DFT results

DFT-PBEsol predicts that tetragonal Co$_2$Pt$_3$Ni$_2$ (I4mm, No. 107) has a volume of 12.6 Å³ per atom. DFT-PBEsol gives ZrTe (P-6m2) (-2.4% uniaxial strain along [11-20]) a volume of 23.1 Å³ per atom. Measurements on unstrained ZrTe (P-6m2) find a volume of 23.68 Å³/atom (diffraction). MACE-MPA-0 (machine-learned potential) gives orthorhombic MoRu$_3$Ni$_2$ (Amm2, No. 38) a volume of 13.3 Å³ per atom. DFT-PBEsol gives tetragonal YCo$_2$As$_2$ (I4/mmm, No. 139) a volume of 15.3 Å³ per atom.